Simulation summary

Crystal & Symmetry & System & Theory & Remark & Result & observed \\
\hline
ordered Si$_{0.5}$Sn$_{0.5}$ & C2/c & - & DFT-PBE & - & volumetric mass density 4.444 g/cm3; average nearest-neighbor distance ⟨d$_{NN}$⟩ 2.506 Å; lattice parameter a 8.580 Å; lattice constant b 8.574 Å; cell parameter along the c axis 7.291 Å; angle between the a and c axes of the conventional cell 125.1 deg & - \\
ordered Ta$_{0.5}$Nb$_{0.5}$N & P$\bar{6}$ & +1.5% shear strain between [11-20] and [1-100] & MACE-MPA-0 (machine-learned potential) & - & E(ε) − E(0) 0.632 meV atom⁻¹; shearing stress (τ) 1.204 GPa & - \\
AlTaO4 & Pbcn & +2% uniaxial strain along [010], other dimensions held & DFT-PBE & - & theoretical direct band gap 3.345 eV & - \\
NbSiC$_2$ & P6$_3$mc & - & DFT-PBEsol & - & mean atomic volume 12.1 Å3/atom & - \\
Mg4SeTe3 & P4mm & - & DFT-PBE & doubtful: it includes the strain energy of another functional's geometry & enthalpy of formation -0.86 eV/atom & - \\
CuInTe2 & R3m & +1.6% biaxial strain in the (0001) plane & optB88-vdW & - & mean atomic volume 31.7 Å3/atom & unstrained CuInTe2 (I-42d): volume = 29.33 Å³/atom (diffraction) \\
WS2 & - & sheet & DFT-PBE & - & theoretical direct band gap 1.816 eV & - \\
ordered W$_{0.5}$Mo$_{0.5}$SSe & Pm & -1.5% biaxial strain in the (001) plane & DFT-r2SCAN & - & directionally averaged hole effective mass (harmonic mean) 0.857 m0 & - \\
fluorite-type CoSi2 & Fm-3m & +1.6% biaxial strain in the (001) plane, other dimensions held & DFT-r2SCAN & - & density of states within about 0.2 eV of the Fermi energy 0.334 states/eV per atom; avg. Fermi velocity v$_F$ 7.633 10⁵ m/s; E(ε) − E(0) 8.136 meV atom⁻¹; half-trace of the in-plane stress tensor (compression negative) 6.271 GPa & - \\
Mn3Fe9Co4 & Pmmm & -0.75% uniaxial strain along [001] & DFT-PBE & - & total magnetic moment per atom 2.05 Bohr magnetons per atom & - \\
zirconium(IV) silicate & Cmmm & - & DFT-PBE & - & wavenumber of the lowest-lying optical phonon at the Brillouin zone centre (negative if imaginary) 144.4 cm-1 & - \\
SnVS$_2$Se$_2$ & P3m1 & +1.6% biaxial strain in the (0001) plane & PBE+D3(BJ) & - & lattice parameter a 3.611 Å; cell parameter along the c axis 11.31 Å; volumetric mass density 5.090 g/cm3; average nearest-neighbor distance ⟨d$_{NN}$⟩ 2.534 Å; minimum first-shell coordination distance d$_{min}$ of Se 2.570 Å; first-shell Se bond distance (max.) 2.663 Å & - \\
NbBiBa$_2$O$_6$ & Fm$\bar{3}$m & - & DFT-PBEsol & - & directionally averaged hole effective mass (harmonic mean) 0.336 m0 & - \\
SrCaTi2O6 & I-42m & at 12 GPa & DFT-PBEsol & - & mean atomic volume 10.8 Å3/atom & - \\
zinc telluride & P6$_3$mc & at 2 GPa & DFT-PBEsol & - & mean atomic volume 26.9 Å3/atom & ZnTe (F-43m) at ambient pressure: volume = 28.22 Å³/atom (diffraction) \\
karrooite (magnesium dititanate) & Cmcm & +2% biaxial strain in the (001) plane & GFN1-xTB (tight binding) & - & E(ε) − E(0) 6.479 meV atom⁻¹; half-trace of the in-plane stress tensor (compression negative) 5.049 GPa & - \\